{"formula": "ordered Zr₀.₂₅Ti₀.₇₅O₂", "sg": "P2/m", "case": "-3% biaxial strain parallel to (010), zero out-of-plane strain", "xc": "HSE06", "calculated bandgap energy [eV]": 3.69}
{"formula": "Co5 Ir1 Ta2", "sg": "Amm2", "case": "-2.4% (010) biaxial strain", "xc": "PBEsol", "DOS near E_F (about ±0.2 eV) [states/eV per atom]": 0.911, "E_strain [meV atom⁻¹]": 23.76, "average of the two in-plane principal stresses (tension taken as positive) [GPa]": -12.87}
{"formula": "vacancy-ordered double perovskite Rb₂TeCl₆", "case": "-3.6% (001) biaxial strain", "xc": "PBE", "remark": "without LO-TO splitting", "highest Γ-point phonon frequency [cm⁻¹]": 281, "measured": "unstrained Rb2TeCl6 (Fm-3m): highest zone-centre phonon = 300 cm⁻¹ (powder, Raman)"}
{"formula": "Sb2S3", "sg": "C2/m", "case": "-4.5% uniaxial strain along [100]", "xc": "SevenNet-0+D3(BJ) (machine-learned potential)", "volume per atom [Å³ per atom]": 22.8, "measured": "unstrained Sb2S3 (Pnma): volume = 24.25 Å³/atom (173 K, diffraction)"}
{"formula": "Ir1 Pd1 Pt2 Si4", "sg": "Pm", "xc": "SevenNet-0 (machine-learned potential)", "lowest Γ-point phonon frequency excluding acoustic modes (imaginary reported as negative) [cm⁻¹]": 24.55}
{"formula": "InGa2As3", "sg": "Imm2", "case": "+1% biaxial strain in the (010) plane, other dimensions held", "xc": "GFN1-xTB (tight binding)", "lowest Γ-point phonon frequency excluding acoustic modes (imaginary reported as negative) [cm⁻¹]": 41.06}
{"formula": "MnIrGa2", "sg": "P4/mmm", "xc": "PBEsol", "DOS near E_F (about ±0.2 eV) [states/eV per atom]": 0.380, "⟨v_F⟩ [10⁵ m/s]": 5.548, "spin polarization near the Fermi level [%]": -11.35, "highest spin magnetic moment among all atomic sites [μ_B]": 2.374}
{"formula": "B3 Ga1 N3 Sb1", "sg": "R3m", "xc": "PBEsol", "formation energy from the elements [eV atom⁻¹]": -0.42}
{"formula": "wurtzite GaP", "case": "uniaxial strain ∥ [112̄0]: -0.5%", "xc": "GFN1-xTB (tight binding)", "remark": "without LO-TO splitting", "highest Γ-point phonon frequency [cm⁻¹]": 314, "measured": "unstrained GaP (F-43m): highest zone-centre phonon = 364.2 cm⁻¹ (far-infrared ellipsometry)"}
{"formula": "TiNi2Cu", "sg": "Fm-3m", "xc": "PBEsol", "lowest Γ-point phonon frequency excluding acoustic modes (imaginary reported as negative) [cm⁻¹]": 169.8}
{"formula": "Cu1 P1 Rh1", "sg": "P6̄2m", "case": "at the lattice parameters of CuCoP", "xc": "PBE", "average nearest-neighbour interatomic distance [angstrom]": 2.329, "Rh-site bond length averaged over the 11 nearest neighbours [angstrom]": 2.549}
{"formula": "B8 Fe1 Mg3", "sg": "Cmmm", "case": "+0.5% (001) biaxial strain", "xc": "r2SCAN", "DOS near E_F (about ±0.4 eV) [states/eV per atom]": 0.267, "spin polarization near the Fermi level [%]": -13.27, "highest spin magnetic moment among all atomic sites [μ_B]": 2.981}